{"formula": "Ta15Ru", "sg": "Pm-3m", "xc": "PET-OMat-S (machine-learned potential)", "cell volume per atom [Å³/atom]": 18}
{"formula": "Co2CuAl3", "sg": "P4/mmm", "case": "biaxially strained by -0.75% in the (100) plane", "xc": "PET-OMat-S (machine-learned potential)", "cell volume per atom [Å³/atom]": 12}
{"formula": "Pb2SnS3", "sg": "Pmmn", "case": "biaxially strained by +1% in the (001) plane", "xc": "r2SCAN meta-GGA", "cell volume per atom [Å³/atom]": 27}
{"formula": "Y3Ru2In", "sg": "P4/mmm", "case": "-1% [100] uniaxial strain", "xc": "r2SCAN meta-GGA", "cell volume per atom [Å³/atom]": 22}
{"formula": "GdI3O9", "sg": "P21/c", "xc": "CHGNet 0.3.0 (machine-learned potential)", "cell volume per atom [Å³/atom]": 16, "lab value": "volume = 15.49 Å³/atom (diffraction)"}
{"formula": "Ni2AuCuSn4", "sg": "P-3m1", "xc": "MACE-MPA-0 (machine-learned potential)", "cell volume per atom [Å³/atom]": 19}
{"formula": "Sc6CuTeSe", "sg": "P-6", "xc": "r2SCAN+SOC", "cell volume per atom [Å³/atom]": 21}
{"formula": "CoNi2Hg", "sg": "P4/mmm", "xc": "WC", "cell volume per atom [Å³/atom]": 13}
{"formula": "Cr2B3", "sg": "Cmcm", "case": "+1% [010] uniaxial strain", "xc": "GGA-PBEsol", "cell volume per atom [Å³/atom]": 8, "lab value": "unstrained Cr2B3 (Cmcm): volume = 8.10 Å³/atom (diffraction)"}
{"formula": "C17H22B10", "sg": "P-1", "xc": "r2SCAN+D3(BJ)-ATM", "cell volume per atom [Å³/atom]": 9, "lab value": "volume = 9.63 Å³/atom (293 K, diffraction)"}
{"formula": "TiCoSi", "sg": "F-43m", "xc": "DFT-LDA", "cell volume per atom [Å³/atom]": 14}
{"formula": "C8H8OSe2", "sg": "P-1", "xc": "r2SCAN+D3(BJ)", "cell volume per atom [Å³/atom]": 11}
{"formula": "Ta2Nb4As3Bi3", "sg": "Cm", "xc": "GGA-PBEsol", "cell volume per atom [Å³/atom]": 20}
{"formula": "Pd2ScTe3", "sg": "P-3m1", "xc": "GGA-PBEsol", "cell volume per atom [Å³/atom]": 23}
{"formula": "AuAlSe2", "sg": "R-3m", "xc": "B1WC", "cell volume per atom [Å³/atom]": 22}
{"formula": "TaNb3W2Mo6", "sg": "Immm", "case": "at 12 GPa", "xc": "r2SCAN meta-GGA", "cell volume per atom [Å³/atom]": 16}